crystal & symmetry & case & theory & remark & result & expt. \\
\hline
RuFe$_{2}$Ni & #123 & - & MACE-MPA-0 (machine-learned potential) & - & frequency of the lowest Γ-point optical mode (negative values denote imaginary frequencies) 135.7 cm-1 & - \\
Hf3ReS8 & P-6m2 & - & PBE+D3(BJ) & doubtful & density of electronic states g(E) within roughly 0.4 eV on either side of the Fermi level 0.282 states/eV per atom & - \\
ZrO2 & Pca21 & (100) surface, 7.9 Å film & DFT (PBE) & doubtful: it includes the strain energy of another functional's geometry & surface energy γ 1.07 J m⁻² & ZrO2 (monoclinic, P21/c): mean surface energy = 3.4 J/m² (surface enthalpy, anhydrous surface, averaged over facets, calorimetry on nanoparticles) \\
NbSn$_{2}$ & #70 & - & DFT (PBEsol) & - & average volume per atom 21.9 Å³ per atom & volume = 22.19 Å³/atom (diffraction) \\
Bi3SbS2Te4 & Cm & (010) surface, 4.2 Å film & DFT-LDA & - & E$_{vac}$ − E$_{CBM}$ 3.82 eV & - \\
hcp elemental cadmium & - & (0001) face, 10.6 Å slab & DFT (PBE) & - & electron work function 3.82 eV & Cd (P63/mmc): work function = 4.22 eV (relatively uncertain, contact potential difference) \\
La$_{3}$YTa$_{2}$Nb$_{2}$O$_{16}$ & #5 & - & MACE-MPA-0 (machine-learned potential) & - & v$_{t}$ (polycrystal) 2.778 km s⁻¹; θ$_{D}$ from the mean sound velocity 385.8 K & - \\
CoPd & #12 & (001) face, 13.1 Å slab & BLYP & doubtful: it includes the strain energy of another functional's geometry & surface energy γ 1.17 J m⁻² & - \\